{"formula": "Ga3P2Sb", "sg": "I-4m2", "xc": "DFT (PBEsol)", "a-axis lattice constant [Å]": 4.004, "c-axis length [Å]": 16.96}
{"formula": "3R-niobium diselenide", "xc": "PBE+D3(BJ)", "a-axis lattice constant [Å]": 3.421, "c-axis length [Å]": 18.60, "crystal density [g/cm3]": 6.626, "mean nearest-neighbour distance [Å]": 2.593, "average layer spacing d_avg [Å]": 6.201, "observed": "a = 3.45 Å (3R); NbSe2 (2H, P63/mmc): density 6.3 g/cm³"}
{"formula": "BC8 germanium", "xc": "DFT (PBE)", "a-axis lattice constant [Å]": 7.063, "observed": "a = 6.932 Å"}
{"formula": "monoclinic GeSi5", "sg": "C2/m", "case": "As incorporated on the Si sublattice (As_Si) (site 2 of 5), on 1 of 30 sublattice sites", "xc": "DFT (PBEsol)", "a-axis lattice constant [Å]": 14.31, "lattice constant b [Å]": 3.865, "c-axis length [Å]": 9.213, "⟨d⟩ from the doped site to its 4 NNs [Å]": 2.442, "change in average atomic volume [%]": 0.179}
{"formula": "α-silicon nitride", "case": "Al incorporated on the Si sublattice (Al_Si) (site 1 of 2), on 1 of 12 sublattice sites", "xc": "DFT (PBEsol)", "a-axis lattice constant [Å]": 7.833, "c-axis length [Å]": 5.639, "⟨d⟩ from the doped site to its 4 NNs [Å]": 1.839, "change in average atomic volume [%]": 1.554}
{"formula": "orthorhombic zirconium diarsenide (ZrAs2)", "sg": "Pnma", "xc": "DFT-LDA", "a-axis lattice constant [Å]": 6.730, "lattice constant b [Å]": 3.647, "c-axis length [Å]": 8.966, "crystal density [g/cm3]": 7.275, "mean nearest-neighbour distance [Å]": 2.695, "minimum nearest-neighbour distance [Å]": 2.565, "observed": "a = 6.796, b = 3.685, c = 9.021 Å (single crystal, 170 K, single-crystal X-ray diffraction, on the paper's own axes)"}
{"formula": "r-boron nitride", "xc": "r²SCAN+rVV10", "a-axis lattice constant [Å]": 2.500, "c-axis length [Å]": 9.759, "observed": "a = 2.504, c = 10.01 Å (r-BN)"}
{"formula": "BC8 carbon", "xc": "r2SCAN meta-GGA", "a-axis lattice constant [Å]": 4.473}
{"formula": "rock-salt sodium hydride", "case": "Sn incorporated on the Na sublattice (Sn_Na), on 1 of 16 sublattice sites", "xc": "r2SCAN meta-GGA", "a-axis lattice constant [Å]": 4.857, "⟨d⟩ from the doped site to its 6 NNs [Å]": 2.552}
{"formula": "tetragonal Si2GeSn", "sg": "P-4m2", "xc": "DFT (PBE)", "a-axis lattice constant [Å]": 4.122, "c-axis length [Å]": 5.860}
{"formula": "indium antimonide (InSb)", "case": "(110) surface slab, roughly 9 angstroms thick", "xc": "DFT (PBE)", "a-axis lattice constant [Å]": 4.693, "lattice constant b [Å]": 6.637, "mean nearest-neighbour distance [Å]": 2.857, "thickness excluding van der Waals radii [Å]": 7.656}
{"formula": "orthorhombic platinum silicide", "xc": "DFT (PBE)", "a-axis lattice constant [Å]": 5.665, "lattice constant b [Å]": 3.622, "c-axis length [Å]": 6.015, "crystal density [g/cm3]": 12.01, "mean nearest-neighbour distance [Å]": 2.444, "minimum nearest-neighbour distance [Å]": 2.444, "observed": "a = 5.61, b = 3.6, c = 5.95 Å (powder, X-ray diffraction, on the paper's own axes), density 12.4 g/cm³ (MnP type)"}